First-principles data

We ran SevenNet-0 (machine-learned potential) on Al2CoIr (Fm-3m) and found that its cell volume per atom is 12.9 Å3/atom.
We ran PBE+D3(BJ) on Sn4VS9Se (P3m1) (+1.2% (0001) biaxial strain) and found that its cell volume per atom is 21.9 Å3/atom.
When SnZrPb2O6 (Pmm2) is calculated with MACE-MPA-0 (machine-learned potential), the cell volume per atom is 14.7 Å3/atom.
When pyrite-type HAlO2 (+2.4% [001] uniaxial strain) is calculated with DFT (r2SCAN), the cell volume per atom is 6.8 Å3/atom. In the lab, unstrained HAlO2 (Pnma) shows a volume of 7.38 Å³/atom (diffraction).
When AlGa3N4 (P3m1) is calculated with AM05, the cell volume per atom is 11.3 Å3/atom.
We ran DFT-PBE on Ba2Ca3FeAl8 (R3m) and found that its cell volume per atom is 24.2 Å3/atom.
We ran DFT-PBEsol on Bi2P2Se3 (R-3m) and found that its cell volume per atom is 22.9 Å3/atom.
We ran DFT (LDA) on Li2H2OS (Pm) and found that its cell volume per atom is 10.1 Å3/atom.
We ran SevenNet-l3i5 (machine-learned potential) on Ge2ZrNbO6 (P4/mmm) and found that its cell volume per atom is 13.9 Å3/atom.
We ran DFT-PBEsol on AlNbP2 (P3m1) (at 12 gigapascals) and found that its cell volume per atom is 16.3 Å3/atom.
When ordered NbAs0.125P0.875 (C2) (+1.5% [100] uniaxial strain) is calculated with MACE-MPA-0 (machine-learned potential), the cell volume per atom is 15.9 Å3/atom.
We ran DFT-PBEsol on orthorhombic indium monosulfide (-0.75% (001) biaxial strain) and found that its cell volume per atom is 22.8 Å3/atom. In the lab, unstrained InS (Pnnm) shows a volume of 23.29 Å³/atom (diffraction).